Calculated properties

At the r2SCAN level, half-Heusler SnIrTi shows a shear modulus of 42 GPa and a Young's modulus of 116 GPa.
According to an optimally tuned hybrid (PBE-based), La2O2Te in I4/mmm has a tuned share of exact exchange at short range of 31.9 % and a spread of the Wannier function that it's tuned on of 3.46 Å².
At the r2SCAN+rVV10 level, Pb4SnTeS4 in R3m shows a calculated band gap of 0.46 eV.
According to r2SCAN, Zr6Ta2Mo2C9 in R-3m has a formation energy of -0.79 eV/atom.
According to r2SCAN, TcReVP in #82 has a volume of 13.3 Å³/atom.
At the QSGW level, BIBO (BiBO) shows a least direct gap by QSGW of 8.28 eV.
At the r2SCAN+U level, Mo<sub>2</sub>AlLi<sub>3</sub>O<sub>6</sub> in #12 shows a density of 4.87 g/cm³ and an energy above competing phases of 10 meV/atom.
According to r2SCAN, La2Ni2In in Cmmm has a formation energy of -0.45 eV/atom.
According to r2SCANh, rhombohedral lanthanum aluminum oxide has a volume of 10.8 Å³/atom. When it is measured, the volume is 10.85 Å³/atom (diffraction).
According to HSE06, Nb<sub>3</sub>Ba<sub>2</sub>RbO<sub>10</sub> in #1 has a volume of 14.6 Å³/atom.
According to PBE, MgLi<sub>2</sub>Br<sub>4</sub> in #65 has a volume of 24.4 Å³/atom.
At the r2SCAN level, PdCd4 in Im-3m shows a volume of 24.0 Å³/atom.
At the r2SCAN level, InRbH<sub>2</sub> in #87 shows a density of 2.90 g/cm³, an energy above competing phases of 58 meV/atom and a cohesive energy of 2.14 eV/atom.
According to HSEsol, Pb<sub>2</sub>RbBr<sub>5</sub> in #140 has a calculated band gap of 3.76 eV. As measured, Pb2RbBr5 (I4/mcm) has an optical gap of 3.47 eV (polarized optical absorption edge).
According to r2SCAN+U fit to orders, Monte Carlo, cobalt(III) fluoride (CoF<sub>3</sub>) in #72 has a Néel temperature by the fit to orders of 511 K. Experimentally, CoF3 (perovskite) has a Néel temperature of 460 K.
According to r2SCAN, RuFeSb<sub>4</sub> in #10 has a formation energy of -0.10 eV/atom.